1. RbNdO2 (R-3m): DFT (PBEsol) lattice parameter along the a axis 3.581 Å, lattice parameter c 19.37 Å, mass density 6.059 g cm⁻³, average nearest-neighbor distance 2.509 Å, shortest interatomic distance 2.370 Å; vs measured: a = 3.638, c = 19.58 Å (diffraction)
2. LaAu7Zn5 (C2): DFT (r2SCAN) lattice parameter along the a axis 10.56 Å, length of lattice vector b 9.159 Å, lattice parameter c 5.264 Å
3. Si<sub>3</sub>CGe<sub>2</sub> (C222<sub>1</sub>, no. 20): DFT (r2SCAN) lattice parameter along the a axis 5.180 Å, length of lattice vector b 15.19 Å, lattice parameter c 5.118 Å
4. NbCoAl5 (P4/mmm), Fe substituting for Co, 1 in 4: DFT (r2SCAN) lattice parameter along the a axis 4.038 Å, lattice parameter c 6.531 Å, ⟨d<sub>NN</sub>⟩ (dopant site, 8-fold coordination) 2.390 Å, relative change in volume per atom 0.131 %
5. Ru<sub>6</sub>NbTa<sub>2</sub>Ti<sub>3</sub> (P-3m1, no. 164), W atom occupying a Ta lattice site (WTa), 1 of 8 replaced: DFT (r2SCAN) lattice parameter along the a axis 4.398 Å, lattice parameter c 10.79 Å, ⟨d<sub>NN</sub>⟩ (dopant site, 8-fold coordination) 2.710 Å, relative change in volume per atom -0.212 %
6. NiMoNb<sub>2</sub> (P4/mmm, no. 123): DFT (r2SCAN) lattice parameter along the a axis 3.220 Å, lattice parameter c 5.993 Å, mass density 9.098 g cm⁻³, average nearest-neighbor distance 2.717 Å, shortest interatomic distance 2.709 Å
7. IrSb (P6<sub>3</sub>/mmc, no. 194): DFT (r2SCAN) lattice parameter along the a axis 4.027 Å, lattice parameter c 5.566 Å; vs measured: a = 3.978, c = 5.521 Å
8. HfTiSi (P31m), Sc substituting for Ti, 1 in 9: DFT (r2SCAN) lattice parameter along the a axis 7.026 Å, lattice parameter c 3.648 Å, ⟨d<sub>NN</sub>⟩ (dopant site, 4-fold coordination) 2.654 Å, relative change in volume per atom 1.204 %
9. Zn<sub>4</sub>Zr<sub>3</sub>Se (I4/mcm, no. 140), N atom occupying a Se lattice site (NSe), 1 of 4 replaced: DFT (r2SCAN) lattice parameter along the a axis 7.336 Å, lattice parameter c 10.18 Å, ⟨d<sub>NN</sub>⟩ (dopant site, 6-fold coordination) 2.393 Å, relative change in volume per atom -2.531 %
10. TlF (Pbcm, no. 57): r²SCAN+rVV10 lattice parameter along the a axis 6.047 Å, length of lattice vector b 5.341 Å, lattice parameter c 5.049 Å, mass density 9.098 g cm⁻³, average nearest-neighbor distance 2.434 Å, mean interlayer spacing ⟨d⟩ 6.047 Å; vs measured: a = 6.096, b = 5.489, c = 5.183 Å (diffraction, on the paper's own axes), density 8.4 g/cm³
11. cubic Laves phase Al<sub>2</sub>La, Sn atom occupying an Al lattice site (SnAl), 1 of 32 replaced: DFT (r2SCAN) lattice parameter along the a axis 8.153 Å, ⟨d<sub>NN</sub>⟩ (dopant site, 6-fold coordination) 2.967 Å, relative change in volume per atom 0.777 %
12. Mg3HfCo8 (P3m1), Au substituting for Co (site 2 of 4), 1 in 24: DFT (PBEsol) lattice parameter along the a axis 4.766 Å, lattice parameter c 7.902 Å, ⟨d<sub>NN</sub>⟩ (dopant site, 6-fold coordination) 2.510 Å, relative change in volume per atom 2.010 %